compound; symmetry; system; method; remark; result; lab value
SnCu₂GeO₆; Pmm2; -1.5% biaxial strain in the (001) plane; rev-vdW-DF2; -; "D(E) averaged from about 0.2 eV below to about 0.2 eV above E_F 0.480 states/eV per atom; ΔE vs. the undeformed cell 3.590 meV/atom; ⟨σ_∥⟩ (tension positive) -2.823 GPa"; -
InBi; P4/nmm; -3.6% biaxial strain in the (100) plane, other dimensions held; DFT (r2SCAN); -; "average nearest-neighbor distance 3.049 Å; shortest Bi–X distance (X in the first shell) 3.049 Å; distance from Bi to its farthest first-shell neighbor 3.068 Å"; -
W₃TaS₇Te; P3m1; -; rVV10; -; compression modulus 57 GPa; -
Cu₂GeS₃; Imm2; at 2.5 GPa; DFT (r2SCAN); -; "cell length a 3.706 Å; b-axis lattice constant 11.00 Å; c-axis length 5.231 Å; theoretical density 4.608 g/cm³; average nearest-neighbor distance 2.227 Å; shortest S–X distance (X in the first shell) 2.195 Å"; Cu2GeS3 (β, cubic, F-43m) at ambient pressure: density 4.45 g/cm³ (experimental)
Fe₇Mo; P6̄m2; -; PET-OMat-S (machine-learned potential); -; ΔE_f 0.10 eV/atom; -
Cd₃Mn₉CN₂; P3̄m1; -; hybrid DFT (HSE06); -; total magnetic moment per atom 2.25 Bohr magnetons per atom; -
ScNb4Fe5; P4/mmm; -; MS-B86bl; -; total magnetic moment per atom 0.32 Bohr magnetons per atom; -
infinite-layer NiPrO₂; -; -; optPBE-vdW; -; volume 12.7 Å³ per atom; -
LuHO2; P21/m; -; DFT (PBEsol); -; ⟨d_NN⟩ (Lu site, 7-fold coordination) 2.277 Å; -
AlZn₅Ag₂; Pbam; -; SevenNet-l3i5 (machine-learned potential); -; volume 16.0 Å³ per atom; -
KIrO2; P-3m1; -; SevenNet-0 (machine-learned potential); -; volume 14.3 Å³ per atom; -
YGeTaO6; P-31c; on the lattice of YTiTaO6; hybrid DFT (HSE06); -; computed smallest valence-to-conduction band gap at the same k-point 5.073 eV; -
KO; Cmce; +1.5% uniaxial strain along [100]; DFT (r2SCAN); -; "reciprocal of the direction-averaged inverse hole effective mass 4.034 mₑ; ΔE vs. the undeformed cell 0.597 meV/atom; σ_uniaxial (tensile > 0) 0.809 GPa"; -
W4Mo3; R-3m; -2.4% biaxial strain in the (0001) plane; DFT (r2SCAN); -; volume 15.4 Å³ per atom; -
NbSe₂; P6₃/mmc; -; optB88-vdW; -; D(E) averaged from about 0.4 eV below to about 0.4 eV above E_F 0.648 states/eV per atom; -
C4H4O2; P-1; -; MN15-L; doubtful; reciprocal of the direction-averaged inverse hole effective mass 3.175 mₑ; -
H2MnO2; C2/m; -3% biaxial strain in the (001) plane, other dimensions held; vdW-DF-C09; -; total magnetic moment per atom 0.00 Bohr magnetons per atom; -
CuK₂C₂O₆; Fdd2; at 9 GPa; DFT (r2SCAN); -; volume 11.6 Å³ per atom; CuK2C2O6 (Fdd2) at ambient pressure: volume 14.11 Å³/atom (diffraction)
MnFePdNi5; P4/mmm; -; PBEsol+DMFT; -; "maximum PM-phase persistent d-shell moment 3.489 μ_B; maximum instantaneous local moment of a d shell 3.662 μ_B"; -
YHfPt6; Cmmm; Cmmm order; BEEF-vdW; -; computed VBM–CBM gap 0.00 eV; -
TiCoN₂; P3m1; -; PET-OMat-S (machine-learned potential); -; lowest zone-center optical phonon frequency (negative if imaginary) 128.6 1/cm; -
MgPb₃Se₄; R3̄m; +0.75% uniaxial strain along [1-100]; DFT (PBEsol); doubtful: the gap is so narrow that the bands may be inverted; reciprocal of the direction-averaged inverse hole effective mass 0.127 mₑ; -
SrMoW5S8; P1; at 10 GPa; DFT (PBEsol); -; D(E) averaged from about 0.4 eV below to about 0.4 eV above E_F 0.422 states/eV per atom; -
Ni₂Np; R3̄m; +1.5% uniaxial strain along [0001]; DFT (PBEsol); -; "cell length a 4.848 Å; c-axis length 12.31 Å; theoretical density 14.10 g/cm³; average nearest-neighbor distance 2.569 Å; shortest Ni–X distance (X in the first shell) 2.424 Å; distance from Ni to its farthest first-shell neighbor 2.483 Å"; -